DFT results

crystal  symmetry  case  observed  functional  remark  result
monoclinic La₂CuSi₂  C2/m, #12  Sb substituting for Si (Sb(Si)) (3-fold site), on 1 of 12 sublattice sites  -  r2SCAN meta-GGA  -  N(E) within ~0.4 eV of E_F 0.576 states/eV per atom
monoclinic Pd₂Au₂AgCu₂(001) surface  C2/m, #12  film 11.8 angstroms in thickness  -  EAM (force field)  -  E_surf 1.58 J/m^2
monoclinic ordered Zr₀.₅Ti₀.₅Se₁.₅Te₀.₅  Pm, #6  As substituting for Te (As(Te)) (next to 2 Ti and 1 Zr), on 1 of 4 sublattice sites  -  TM  doubtful: it includes the strain energy of another functional's geometry  substitutional energy 0.96 eV
orthorhombic Sr₂Pd₂Al  Fdd2, #43  -  volume 24.52 Å³/atom (293 K, diffraction)  r2SCAN meta-GGA  -  V/N 24.7 Å^3/atom